Calculated properties

CaCdCl4 in R-3m by HSE06 hybrid DFT => computed band-gap energy 5.2 eV
CaAuAl in Pnma by r2SCAN meta-GGA => fraction of incident solar radiation absorbed by a flat surface 37 %, −Re(ε)/Im(ε) at a wavelength of 555 nm 0.30, reflectance at 555 nm 52 %, daylight transmittance at a film thickness of 10 nm 31 %, reflectance difference between polarizations at 555 nm 21 points
Rb2(N3)I in P4/mbm by r²SCAN+rVV10 => heat of formation -0.7 eV atom⁻¹
SrMgBe2H8 in P-3 by HSE06 hybrid DFT => computed band-gap energy 5.3 eV
ScHf2Se6 in P-31m by r²SCAN+rVV10 => width of the transparency window above the lowest plasmon 0.85 eV, photon-energy span of the hyperbolic band 0.00 eV, chroma in the L*a*b* color space 10, lightness L* 66, CIE a* -5, color coordinate b* -8
ordered TeIBr in I-4 by r²SCAN+D4 => heat of formation -0.2 eV atom⁻¹
Rb2Pb2O3 in R-3m by a calculation of effective masses (r²SCAN on HSE06's structure, without spin-orbit coupling) => electron effective mass in the lightest direction 0.42 m₀, electron effective mass in the heaviest direction 0.61 m₀, electron density-of-states effective mass 0.81 m₀, vertical energy gap from the conduction band edge to the next band up 0.00 eV, closest approach in energy of the next band to the lowest conduction band in the vicinity of the CBM 0.00 eV, average hole effective mass 0.38 m₀
RaSrBi in I4/mmm by r²SCAN+rVV10 => density 6.56 g/cm^3, atomisation energy per atom 3.00 eV atom⁻¹, DOS at EF 0.265 per eV per atom
HfAl2 in Fd-3m by r2SCAN meta-GGA => heat of formation -0.5 eV atom⁻¹
orthorhombic As2O5 by r²SCAN+rVV10 with independent particles and HSE06's gap, where absorption reaches 1 per μm (remark: 0.77 eV above the gap) => absorption onset (α = 1 μm⁻¹) 4.71 eV
KBeBO3 in P2_1 by r²SCAN+rVV10 => heat of formation -2.6 eV atom⁻¹
wurtzite-stannite Li2CdGeS4 by r2SCAN meta-GGA => volume per atom 21 Å³ per atom [observed: volume = 21.10 Å³/atom (296 K, diffraction)]